DFT results

- zincblende gallium(III) phosphide, at the r2SCAN geometry: CAM-B3LYP calculated band gap 4.89 eV; vs measured: band gap 2.35 eV (sphalerite, 298 K)
- infinite-layer LaNiO2: revPBE (remark: in its own antiferromagnetic order) net magnetic moment 0.00 μB/atom
- wurtzite gallium(III) nitride: rev-vdW-DF2 bulk modulus 177 GPa; vs measured: bulk modulus 188 GPa (hexagonal)
- tetragonal Nd10OSe14 [#142]: optB86b-vdW formation energy -2.07 eV/atom
- PbF2 [Fm-3m]: MS2 elastic constant C33 113 GPa, elastic constant C44 21.9 GPa, elastic constant C66 21.9 GPa; vs measured: C44 24.54 GPa (cubic, single crystal, 300 K)
- monoclinic P2Se5 (diphosphorus pentaselenide) [#14], structure relaxed with r2SCAN+rVV10: G0W0 and the Bethe-Salpeter equation, for the lowest exciton, which may be dark or indirect calculated optical gap 1.96 eV
- tetragonal PtHg2 [#123]: optB88-vdW volume 23.0 Å³/atom; vs measured: volume 21.33 Å³/atom (diffraction)
- zinc-blende InP [F-43m]: r2SCAN0 volume 25.3 Å³/atom; vs measured: volume 25.27 Å³/atom (diffraction)